DFT results

compound  space group  case  method  remark  result  experiment
Fe-Cr compound Fe7Cr6  R-3m  -  PET-OMat-S (machine-learned potential)  without LO-TO splitting  highest-frequency Γ mode without LO–TO splitting 388 cm⁻¹  -
Pu-La-Co compound Pu4LaCo3  I4/mcm  -  GGA-PBEsol  doubtful  density of states within about 0.4 eV of the Fermi energy 2.795 states/eV per atom; spin polarization P close to the Fermi level 70.04 %; max. atomic spin moment m_s 4.421 μ_B  -
Au-Ag compound AuAg8  I4/mmm  biaxial ε_∥ = +1%, (001) plane  PET-MAD-S 1.6 (machine-learned potential)  -  V/N 18 Å3/atom  -
magnesium metagermanate ilmenite  -  uniaxial strain ε = +0.5% along [0001]  GGA-PBEsol  -  V/N 10 Å3/atom  unstrained MgGeO3 (R-3): volume = 9.67 Å³/atom (diffraction)
Sr2MgH6 (strontium magnesium hydride)  P-3m1  -  SevenNet-0 (machine-learned potential)  -  elastic stiffness coefficient c44 26.61 GPa; Hill-averaged Poisson ratio 0.239; longitudinal sound velocity v_l (polycrystalline) 4.899 km/s; polycrystalline transverse sound velocity 2.868 km/s; θ_D^el 411.1 K  -
CBr3F3Ge  C2/m  at 2 GPa  HSE06+D3  -  effective mass of electrons 1.39 m0  -
C2N2Se3  Pnma  -  r2SCAN+D3(BJ)  -  effective mass of electrons 0.71 m0  -
Pt-Au compound Pt5Au  P4/mmm  -  WC  -  density of states within about 0.2 eV of the Fermi energy 1.496 states/eV per atom  -
B5AlN4P2  R3  biaxial ε_∥ = -1%, (0001) plane  GFN1-xTB (tight binding)  -  m_h* (harmonic average over directions) 0.628 m0; E_strain 2.936 meV atom⁻¹; mean in-plane stress σ_∥ (positive = tensile) -5.201 GPa  -
Lu5IrIn4  P4/mmm  -  GGA-PBEsol  -  V/N 23 Å3/atom  -
sodium tin bromide  P1  -  rev-vdW-DF2  -  m_h* (harmonic average over directions) 2.344 m0; configurational energy (Cmc21 ordering taken as zero) -3.641 meV atom⁻¹  -
ordered Ti0.75Hf0.25C  Cmmm  -  MACE-MPA-0 (machine-learned potential)  -  lowest q = 0 optical phonon frequency ν_opt (minus sign if imaginary) 176.4 cm⁻¹  -
UCu2P2O10  C2/m  -  PBEsol+U  doubtful  effective mass of electrons 2.55 m0  -
C34H42N6NiS4  P-1  P = 1 GPa  r2SCAN+rVV10  -  computed minimum vertical band gap 0.633 eV  -
LaLuAl2O6 (lanthanum lutetium aluminum oxide)  P-3m1  -  HSE  -  threshold energy for strong absorption (10 per micrometer) 6.155 eV; reflectance R at λ = 589 nm 10.22 %; RI at 589 nm 1.940; imaginary refractive index (589 nm) 0.000; RI at 193 nm 2.401; imaginary refractive index (193 nm) 0.219  -
Ni2CuSb (nickel copper antimonide)  P4/mmm  -  PET-OMat-S (machine-learned potential)  -  lowest q = 0 optical phonon frequency ν_opt (minus sign if imaginary) 118.9 cm⁻¹  -